First-principles data

crystal, space group, case, functional, remark, cell volume per atom [Å³ per atom], expt.
Sn2SiGeO8, I-4m2, -, SevenNet-l3i5+D3(BJ) (machine-learned potential), -, 11.3, -
HfNb₂Al, P4/mmm, -, WC, -, 18.0, -
NiCuAl₂, R3m, -, EAM (force field), doubtful: it relaxed to a cell whose proportions differ from the given one's by over 8%, 14.1, -
ScRhH₆, R3̄m, -, r²SCAN, -, 7.3, -
ordered Sc₀.₅Al₀.₅N, I4₁/amd, -, optPBE-vdW, -, 10.2, -
WMo₈, I4/mmm, (100) in-plane biaxial strain of +1.2%, GGA-PBEsol, -, 15.6, -
HfPtNiZn, Imm2, -, HSE, -, 15.2, -
CsSnGaF₆, P1, uniaxial strain ε = -3.6% along [001], SG4, -, 18.4, -
GaAl2P3, Immm, -, GGA-PBEsol, -, 16.2, -
BSF, Amm2, -, r²SCAN+D3(BJ), -, 17.3, -
BaCaSiBi, Pmmm, -, HSE, -, 31.0, -
TaCo, Cmcm, -, r²SCAN+rVV10, -, 14.0, -
BaZn, Pm3̄m, -, BLYP, -, 35.3, -
Ge4SSeTe2, R-3m, -, LDA, -, 22.5, -
NbTa3Ru2, Amm2, -, GGA-PBEsol, -, 16.1, -
cesium selenide (Cs₂Se), Fm3̄m, -, HSE, -, 50.4, -
WRuCo₂, I4̄m2, -, PET-OMat-S (machine-learned potential), -, 12.7, -
Zr₆CN₅, R32, -, PET-OMat-S (machine-learned potential), -, 12.6, -
ordered Sn₀.₁₂₅Ge₀.₁₂₅Si₀.₇₅, Pmm2, external pressure of 4 GPa, GFN1-xTB (tight binding), -, 22.3, -
BaSn2F6, Immm, -, optB88-vdW, -, 18.0, -
VMoSi₄C₆, P3m1, -, r²SCAN, -, 11.0, -
Fe₃Ga, Immm, -, HSE, -, 13.0, Fe3Ga (Pm-3m): volume 12.45 Å³/atom (diffraction)
InGa₂BP₄, R3m, (0001) in-plane biaxial strain of +1%, PET-OMat-S (machine-learned potential), -, 20.1, -
ordered In₀.₅Ga₀.₅As, P3m1, -, PET-OMAD-S (machine-learned potential), -, 25.5, -
TiFe₃CoAu, R3m, -, GGA-PBEsol, doubtful, 12.4, -
ordered Y₃Al₀.₅Ga₀.₅Se₂, C2/m, (001) in-plane biaxial strain of +1.5%, HSE, -, 25.1, -
GaAlNP, P3m1, -, LDA, -, 14.8, -
CuAgBr₂, P4̄m2, -, GFN1-xTB (tight binding), -, 27.8, -
Ti₂Sn, P6₃/mmc, external pressure of 8 GPa, vdW-DF3-opt2, -, 17.0, Ti2Sn (P63/mmc) at ambient pressure: volume 17.81 Å³/atom (diffraction)
strontium chloride (SrCl₂), P3̄m1, -, r²SCAN+D3(BJ), -, 31.5, SrCl2 (Fm-3m): volume 28.30 Å³/atom (diffraction)
CdSiN2, R-3m, -, AM05, -, 15.2, -
aluminum arsenate (AlAsO₄), I4̄, -, r²SCAN, -, 16.4, AlAsO4 (P3121): volume 13.66 Å³/atom (diffraction)